DFT results

Experimentally, Ga0.25Al0.75As (alloy, F-43m) has a band gap of 2.0 eV (300 K, indirect, Schottky barrier photoresponse). We ran DFT-HSE06 on GaAl3As4 [Pm] and found that its calculated VBM–CBM gap is 2.0 eV.
When WS2 (R3m) is measured, the ionisation energy is 5.74 eV (film, 1 layer). When a 2D sheet of 3R-tungsten(IV) sulfide (2 layers) is calculated with rev-vdW-DF2 (remark: doubtful), the valence band maximum below the vacuum level is 5.6 eV.
When the (11-20) face of Ga2AsBi [No. 160] (6.4 Å film) is calculated with vdW-DF-cx (remark: doubtful: it includes the strain energy of another functional's geometry), the E_surf is 0.5 J/m2.
In experiments on Cu (Fm-3m), the mean surface energy is 1.7 J/m² (approximate, solid-vapour). We ran SCAN on the (110) surface of Cu [Fm-3m] (8.7 Å film) (remark: doubtful: it includes the strain energy of another functional's geometry) and found that its E_surf is 1.8 J/m2.